Computed values

crystal & method & lattice constant a [Å] & experiment \\
\hline
α-InCl & r²SCANh & 12.390 & a = 12.368 Å (diffraction) \\